First-principles data

lithium aluminium hydride (LiAlH<sub>4</sub>) in Pnc2; r²SCAN; density 1.26 g/cm³; energy above competing phases 6 meV/atom; cohesive energy 2.64 eV/atom; vs experimental value: LiAlH4 (P21/c): cohesive energy 1472.7 kJ/mol (298.15 K, atomisation enthalpy at 298 K); LiAlH4 (monoclinic, P21/c): density 0.917 g/cm³
intermetallic La<sub>5</sub>RuTl<sub>2</sub> in Pbam, (201) facet; r²SCAN; work function 3.15 eV
Mg2SiO4 in Cmc21; AFQMC on cohesion (against r²SCAN); correction by AFQMC to the cohesive energy -0.03 eV per atom
lithium carbide (Li<sub>2</sub>C<sub>2</sub>) in Immm; r²SCAN; bulk modulus 44 GPa; vs experimental value: bulk modulus 39 GPa (powder, synchrotron XRD in a diamond anvil cell)
vanadium oxide V<sub>3</sub>O<sub>4</sub> in Fdd2; r²SCAN; largest atomic moment 1.58 μB; size of the spin polarisation at Fermi level 0.00 %
lutetium zinc oxide Lu<sub>2</sub>ZnO<sub>4</sub> in Pnma; r²SCAN; volume 13.8 Å³/atom
Ag<sub>5</sub>BiSeS<sub>3</sub> in Cmc2<sub>1</sub>; PET-MAD, harmonic, on a structure that the potential relaxed and DFT didn't; lowest optical phonon at Γ (negative if imaginary) by a learned potential 13 cm⁻¹; highest phonon at Γ without the LO shift by a learned potential 311 cm⁻¹; lowest phonon among the waves that double the cell (negative if imaginary) by a learned potential -10 cm⁻¹; most imaginary phonon (negative, or 0 if there is none) by a learned potential -10 cm⁻¹; top of the phonon spectrum by a learned potential 311 cm⁻¹
niobium molybdenum oxide NbMoO<sub>2</sub> in Cmc2<sub>1</sub>; r²SCAN (remark: the magnetic order is undecided); net moment 0.18 μB/atom
lanthanum copper oxide LaCu<sub>2</sub>O<sub>4</sub> in C2/c; DFT (HSE06); band gap of the HSE06 run from which G0W0 starts 1.50 eV
indium molybdenum oxide InMoO<sub>3</sub> in R32; r²SCAN+U; density 6.91 g/cm³
intermetallic Zr<sub>2</sub>Cr<sub>3</sub>Ni in Cmcm; r²SCAN; shear modulus 59 GPa; Young's modulus 149 GPa
FeOBr in Pca21; r²SCAN+U+rVV10; largest atomic moment 3.71 μB; magnetisation 0.00 T; lead of parallel spins over the best other order -197 meV per magnetic atom
strontium tantalum oxide SrTa<sub>3</sub>O<sub>4</sub> in P4mm; r²SCAN; volume 13.6 Å³/atom
Cu<sub>3</sub>AgPO<sub>2</sub> in P1; r²SCAN+rVV10; volume 12.9 Å³/atom
indium chromium oxide In<sub>2</sub>Cr<sub>2</sub>O<sub>7</sub> in Cc, (110) facet; r²SCAN (remark: may be polar); surface energy 1.01 J/m2
intermetallic Fe<sub>5</sub>Pt<sub>3</sub> in Cmmm; GGA-PBEsol; largest atomic moment 2.77 μB; magnetisation 1.65 T; size of the spin polarisation at Fermi level 51 %; lead of parallel spins over the best other order 10 meV per magnetic atom
cobalt manganese oxide CoMnO<sub>2</sub> in Pna2<sub>1</sub>; r²SCAN+U; volume 12.6 Å³/atom
titanium nickel silicide TiNi<sub>9</sub>Si<sub>2</sub> in P4/mmm; r²SCAN; bulk modulus 231 GPa
Au<sub>4</sub>PCl in Cmcm; r²SCAN+rVV10; net moment 0.00 μB/atom
strontium molybdenum oxide SrMo<sub>2</sub>O<sub>4</sub> in P4<sub>2</sub>/mmc; r²SCAN; theoretical band gap 0.53 eV
Cs<sub>2</sub>Cu<sub>3</sub>SbF<sub>11</sub> in Cm; r²SCAN+U; largest atomic moment 0.81 μB; magnetisation 0.00 T; lead of parallel spins over the best other order -21 meV per magnetic atom
Mg<sub>2</sub>(BO<sub>3</sub>)(OH) in Pna2<sub>1</sub>; r²SCAN+rVV10; density 2.96 g/cm³; energy above competing phases 41 meV/atom; cohesive energy 5.53 eV/atom
YMo2Mn in P4/nmm; r²SCAN; largest atomic moment 3.28 μB; magnetisation 0.26 T; size of the spin polarisation at Fermi level 21 %
MgZnGe<sub>2</sub>As<sub>3</sub>P in P1; r²SCAN+rVV10; density 4.49 g/cm³; energy above competing phases 24 meV/atom; cohesive energy 3.32 eV/atom